Calculated properties

- Si–Si(O) dimer terminated by H₂N– (left) and –F (right) at a strain of +0.5%: VASP (PBE, half hole) ΔEB(O 1s) -1.51 eV, Si 2p chemical shift for the right-hand atom 1.37 eV
- (110)-oriented LiPtSbSr surface (space group No. 216): r²SCAN specific surface energy 0.03 J/m²
- (010)-oriented BaPd₂Si surface (space group No. 62): r²SCAN (remark: perhaps lowered by a distortion) specific surface energy 0.48 J/m²
- AgSbSr (space group No. 129): r2SCAN+rVV10 crystal density 6.33 g cm⁻³, signed distance to the hull of all other phases (positive above) 60 meV/atom, energy of cohesion 3.45 eV per atom, N(EF) 0.02 per eV per atom
- LiGaS2 (space group Pna21): HSE computed direct band gap 4.30 eV [measured: band gap 4.15 eV (orthorhombic Pna21, single crystal, optical absorption)]
- AuBa (space group No. 221): GGA-PBE crystal density 8.55 g cm⁻³, signed distance to the hull of all other phases (positive above) 33 meV/atom, energy of cohesion 3.18 eV per atom, N(EF) 0.86 per eV per atom
- ε-magnesium hydroxyphosphate: r²SCAN hole polaron level above the VBM 2.61 eV, self-trapping energy of the hole polaron 1.07 eV
- AlGaGd (space group No. 187): r²SCAN heat of formation -0.63 eV per atom